Simulation summary

* tetragonal Ca1 S5 Sr4 (I4/mmm): r²SCAN lattice parameter a 4.236 Å, c-axis lattice parameter 29.89 Å, mass per unit volume 3.410 g/cm³, mean nearest-neighbor separation 2.948 Å
* Li2MnZrSe4 (P2/m), no spin: r²SCAN lattice parameter a 6.247 Å, b-axis lattice constant 3.744 Å, c-axis lattice parameter 6.775 Å, mass per unit volume 5.259 g/cm³, mean nearest-neighbor separation 2.593 Å
* triclinic C6H8B2O4 (P-1): HSE06+D3 lattice parameter a 4.912 Å, b-axis lattice constant 5.272 Å, c-axis lattice parameter 7.264 Å, mass per unit volume 1.538 g/cm³, mean nearest-neighbor separation 1.102 Å, distance from boron to the closest atom in its first coordination shell 1.364 Å [measured: a = 4.989, b = 5.305, c = 7.368 Å (293 K, X-ray diffraction, on the paper's own axes)]
* trigonal Cd4 Hg2 S3 Se3 (P3m1), +1.6% biaxial strain in the (0001) plane: HSE06 lattice parameter a 4.334 Å, c-axis lattice parameter 20.61 Å, mass per unit volume 5.864 g/cm³, mean nearest-neighbor separation 2.600 Å, distance from sulfur to the closest atom in its first coordination shell 2.557 Å, distance from S to its farthest first-shell neighbor 2.614 Å
* UH2O4 (Cmce), +3% biaxial strain in the (100) plane: r²SCAN lattice parameter a 4.178 Å, b-axis lattice constant 10.62 Å, c-axis lattice parameter 7.105 Å, mass per unit volume 6.405 g/cm³, strain component in the direction normal to (100) -1.257 % [measured: UH2O4 (Cmce): a = 4.242, b = 10.302, c = 6.868 Å (single crystal, single-crystal X-ray diffraction, on the paper's own axes); unstrained UH2O4 (α, Cmce): density = 6.73 g/cm³]
* CaSnO3 (P4/mbm): r²SCAN lattice parameter a 5.568 Å, c-axis lattice parameter 4.073 Å, mass per unit volume 5.440 g/cm³, mean nearest-neighbor separation 2.128 Å [measured: CaSnO3 (perovskite type, Pnma): density = 5.572 g/cm³ (X-ray cell volume)]
* orthorhombic Fe2 In1 Y2 (Cmmm), -1.6% biaxial strain in the (010) plane: r²SCAN lattice parameter a 3.638 Å, b-axis lattice constant 13.76 Å, c-axis lattice parameter 4.073 Å, mass per unit volume 6.584 g/cm³, mean nearest-neighbor separation 2.577 Å, distance from iron to the closest atom in its first coordination shell 2.083 Å
* monoclinic Al3 Ga2 P5 (Cm), -0.75% uniaxial strain along [100]: r²SCAN lattice parameter a 12.72 Å, b-axis lattice constant 3.870 Å, c-axis lattice parameter 9.455 Å, mass per unit volume 3.070 g/cm³, mean nearest-neighbor separation 2.356 Å, distance from aluminum to the closest atom in its first coordination shell 2.356 Å
* Ag2GeS3 (Cmc21), +2.4% biaxial strain in the (100) plane: HSE06 lattice parameter a 11.62 Å, b-axis lattice constant 7.226 Å, c-axis lattice parameter 6.594 Å, mass per unit volume 4.611 g/cm³, mean nearest-neighbor separation 2.321 Å, distance from germanium to the closest atom in its first coordination shell 2.174 Å [measured: Ag2GeS3 (Cmc21): a = 11.791, b = 7.079, c = 6.344 Å (diffraction, on the paper's own axes); unstrained Ag2GeS3 (orthorhombic, Cmc21): density = 4.82 g/cm³ (experimental)]
* Ru2CoPt4Cu (P4/mmm), -1.5% biaxial strain in the (001) plane: GGA-PBEsol lattice parameter a 3.732 Å, c-axis lattice parameter 7.765 Å, mass per unit volume 16.97 g/cm³, mean nearest-neighbor separation 2.639 Å, distance from cobalt to the closest atom in its first coordination shell 2.639 Å, distance from Co to its farthest first-shell neighbor 2.677 Å
* Pb2BiTaO6 (P4/mmm), at 6 GPa: r²SCAN lattice parameter a 4.176 Å, c-axis lattice parameter 8.383 Å, mass per unit volume 10.23 g/cm³, mean nearest-neighbor separation 2.207 Å, distance from bismuth to the closest atom in its first coordination shell 2.088 Å, distance from Bi to its farthest first-shell neighbor 2.272 Å
* orthorhombic Br10 Cl2 Cs3 Ir2 Rb1 (Pmm2), at 4 GPa: r²SCAN lattice parameter a 7.031 Å, b-axis lattice constant 7.048 Å, c-axis lattice parameter 10.11 Å, mass per unit volume 5.762 g/cm³, mean nearest-neighbor separation 2.674 Å, distance from cesium to the closest atom in its first coordination shell 3.517 Å